DFT results

Crystal	Space group	System	Theory	Remark	Result	experiment
monoclinic Mg2Cd2STe3	Cm, monoclinic	-	PET-OMAD-S+D3(BJ) (machine-learned potential)	-	cell volume per atom 29.8 Å³ per atom	-
BaVSnF6	P1	neutral Ba interstitial, 27-atom cell, from the pure elements	hybrid DFT (HSE06)	doubtful: it includes the strain energy of another functional's geometry	defect formation enthalpy ΔH_f 0.69 eV	-
tetragonal TaPO5	P4/nmm, tetragonal	neutral V_Ta, 28-atom supercell	hybrid DFT (HSE06)	doubtful	calculated maximum bandgap in the neighbourhood of the Fermi energy 2.116 eV; calculated HOMO-LUMO energy gap ΔE_HL 0.193 eV; total spin magnetic moment of the cell 1 μB	-
wurtzite-derived MgGeN2	-	-	optB88-vdW	-	calculated maximum bandgap in the neighbourhood of the Fermi energy 2.983 eV; calculated HOMO-LUMO energy gap ΔE_HL 2.983 eV	MgGeN2 (Pna21): band gap = 4.28 eV (film, optical transmittance)
HfTeSe4	C2/m	sheet, 3 layers	HSE06+D3	-	calculated direct band gap 1.242 eV; hole effective mass (harmonic mean over directions) 0.208 mₑ	-
tetragonal MnFe3Ni2	P4mm, tetragonal	Pt_Ni (next to 6 Fe, 4 Mn and 4 Ni), with 25% platinum	BEEF-vdW	-	average DOS within approximately ±0.4 eV of the Fermi level 1.051 states/eV per atom; spin polarisation in the vicinity of the Fermi level -44.64 %; total spin magnetic moment of the cell 25.23 μB; max. atomic spin moment m_s 3.238 μB	-
Y3CuGa2Al3	P-62m	-	DFT (PBEsol)	-	average DOS within approximately ±0.2 eV of the Fermi level 0.440 states/eV per atom; Hill shear modulus 59.82 GPa; isotropic Young's modulus in the Voigt–Reuss–Hill (VRH) scheme 146.1 GPa; C11 145.9 GPa; C12 54.02 GPa; C13 58.77 GPa	-
orthorhombic Au3In4Sb2	Immm, orthorhombic	-	hybrid DFT (HSE06)	-	calculated energy gap 0.00 eV	-
rhombohedral Ba4Pd2Au	R-3m, rhombohedral	-	PET-OMAD-S (machine-learned potential)	-	cell volume per atom 32.5 Å³ per atom	-
tetragonal Ti2Ag5	I4/mmm, tetragonal	-	BEEF-vdW	-	average DOS within approximately ±0.2 eV of the Fermi level 0.410 states/eV per atom	-
Hf3Ni4Ge2Si2	Immm	-	vdW-DF-C09	-	average DOS within approximately ±0.4 eV of the Fermi level 0.371 states/eV per atom	-
orthorhombic MnPt2Zn8	Immm, orthorhombic	(010)-oriented surface, 10.5 Å thick film	optB88-vdW	not the ground state	vacuum work function 4.21 eV	-
orthorhombic BaSrCu3O5	Amm2, orthorhombic	-	DFT (r2SCAN)	-	cell volume per atom 14.1 Å³ per atom	-
LaRu	P63/mmc	-	hybrid DFT (HSE06)	doubtful	average DOS within approximately ±0.4 eV of the Fermi level 0.368 states/eV per atom	-
hexagonal BaSi4O9	P-6c2, hexagonal	W_Si (4-fold site), 1 out of 8	DFT (r2SCAN)	-	substitution energy 5.25 eV	-
hexagonal V4GaGeC2	P-6m2, hexagonal	(11-20)-oriented surface, 4.4 Å thick film	HSE12	-	calculated energy gap 0.00 eV	-